Calculated properties

We ran r2SCAN meta-GGA on orthorhombic hafnium zirconium phosphide (HfZrP) (Pnma, #62) and found that its average volume per atom is 18 Å^3/atom.
When KRhAs2O7 (P-1) is calculated with r2SCAN meta-GGA, the average volume per atom is 14 Å^3/atom.
When orthorhombic protactinium plutonium sulfide (PaPuS3) (Pnma, #62) is calculated with r2SCAN meta-GGA, the average volume per atom is 22 Å^3/atom.
When trigonal sodium lithium osmium bromide (NaLiOsBr6) (P-31c, #163) is calculated with r2SCAN+rVV10, the average volume per atom is 26 Å^3/atom.
We ran r2SCAN meta-GGA on hexagonal iridium niobium telluride (IrNb3Te6) (P6322, #182) and found that its average volume per atom is 24 Å^3/atom.
We ran r2SCAN+rVV10 on monoclinic ordered FeTe0.75Se0.25 (C2, #5) and found that its average volume per atom is 24 Å^3/atom.
When rhombohedral KBiPo2 (R-3m, #166) is calculated with r2SCAN+rVV10, the average volume per atom is 39 Å^3/atom.
When CoGeOS (P21/m) is calculated with r2SCAN+rVV10, the average volume per atom is 17 Å^3/atom.
When Rb2KInF6 (I4/m) is calculated with r2SCAN meta-GGA, the average volume per atom is 19 Å^3/atom. As measured, it has a volume of 18.76 Å³/atom (270 K, diffraction).
When tetragonal copper tantalum vanadium selenide (Cu6TaVSe8) (P-4m2, #115) is calculated with r2SCAN meta-GGA, the average volume per atom is 22 Å^3/atom.
When orthorhombic Sr2GaSbSe5 (Cmc21, #36) is calculated with r2SCAN+rVV10, the average volume per atom is 27 Å^3/atom.
When Sr2YS3 (P-3m1) is calculated with r2SCAN meta-GGA, the average volume per atom is 25 Å^3/atom.
We ran r2SCAN meta-GGA on orthorhombic Ca-Hf-Cu compound CaHfCu10 (Pmmm, #47) and found that its average volume per atom is 14 Å^3/atom.
When monoclinic V-Pd-Pt compound VPd2Pt4 (C2/m, #12) is calculated with r2SCAN meta-GGA, the average volume per atom is 15 Å^3/atom.
We ran r2SCAN meta-GGA on trigonal YTiSbO6 (P-31c, #163) and found that its average volume per atom is 12 Å^3/atom.
When Sr3Ag4Al4 (I-43m) is calculated with r2SCAN meta-GGA, the average volume per atom is 24 Å^3/atom.
When NdYBr3 (C2/m) is calculated with r2SCAN+rVV10, the average volume per atom is 31 Å^3/atom.
We ran r2SCAN meta-GGA on orthorhombic La-Pd-Cu compound La2Pd3Cu (Pmm2, #25) and found that its average volume per atom is 22 Å^3/atom.
We ran r2SCAN meta-GGA on hexagonal Cr-Fe-Ir compound CrFeIr6 (P-6m2, #187) and found that its average volume per atom is 14 Å^3/atom.
We ran r2SCAN meta-GGA on orthorhombic Ag3BS4 (Pmn21, #31) and found that its average volume per atom is 19 Å^3/atom.
When orthorhombic Ca-Ag-Zn compound CaAg2Zn10 (Fmmm, #69) is calculated with r2SCAN meta-GGA, the average volume per atom is 16 Å^3/atom.
When triclinic mercury manganese oxide (HgMnO3) (P-1, #2) is calculated with r2SCAN+U, the average volume per atom is 12 Å^3/atom.
When cubic copper aluminum protactinium oxide (Cu3Al4PaO12) (Im-3, #204) is calculated with r2SCAN meta-GGA, the average volume per atom is 9 Å^3/atom.
We ran r2SCAN+rVV10 on rhombohedral rubidium samarium plutonium sulfide (Rb4Sm3PuS8) (R-3m, #166) and found that its average volume per atom is 28 Å^3/atom.
When hexagonal Zr-Ta-Sn compound ZrTa6Sn6 (P6/mmm, #191) is calculated with r2SCAN meta-GGA, the average volume per atom is 21 Å^3/atom.
When trigonal ordered NaSe0.75S0.25 (P3m1, #156) is calculated with r2SCAN meta-GGA, the average volume per atom is 24 Å^3/atom.
When monoclinic cesium gallium phosphide (Cs3GaP2) (P21/c, #14) is calculated with r2SCAN+rVV10, the average volume per atom is 37 Å^3/atom. In experiments on it, the volume is 37.64 Å³/atom (diffraction).
We ran r2SCAN meta-GGA on La8CO4N3 (R-3m) and found that its average volume per atom is 18 Å^3/atom.
When orthorhombic rhodium titanium nitride (RhTi6N4) (Cmcm, #63) is calculated with r2SCAN meta-GGA, the average volume per atom is 11 Å^3/atom.
We ran r2SCAN+U on triclinic lanthanum cobalt iron oxide (La4Co3FeO12) (P-1, #2) and found that its average volume per atom is 12 Å^3/atom.
When Sr3Pt2Si2 (Immm) is calculated with r2SCAN meta-GGA, the average volume per atom is 26 Å^3/atom.
When monoclinic tantalum nitride (Ta32N3) (P2/m, #10) is calculated with r2SCAN meta-GGA, the average volume per atom is 17 Å^3/atom.